{"formula": "NaAgLiSb", "sg": "P6₃mc", "case": "ε_biax = -1% in the (0001) plane", "xc": "PBEsol0", "volume [Å³ per atom]": 21}
{"formula": "Hf₅Pt₃", "sg": "P4̄m2", "xc": "optPBE-vdW", "volume [Å³ per atom]": 19}
{"formula": "MnCo₇", "sg": "P4/mmm", "xc": "DFT-PBEsol", "volume [Å³ per atom]": 10}
{"formula": "Pd₂Si₃", "sg": "P6₃/mmc", "xc": "rev-vdW-DF2", "volume [Å³ per atom]": 16}
{"formula": "LaRhF6", "sg": "R-3", "xc": "DFT-r2SCAN", "volume [Å³ per atom]": 16}
{"formula": "YPdAs", "sg": "F4̄3m", "xc": "PET-MAD-S 1.6+D3(BJ) (machine-learned potential)", "volume [Å³ per atom]": 21}
{"formula": "LaYPd₂", "sg": "Pm", "xc": "PET-OMat-S (machine-learned potential)", "volume [Å³ per atom]": 24}
{"formula": "scheelite-type strontium molybdate(VI)", "sg": "I4₁/a", "xc": "r2SCAN-L", "volume [Å³ per atom]": 15, "experiment": "volume = 14.55 Å³/atom (diffraction)"}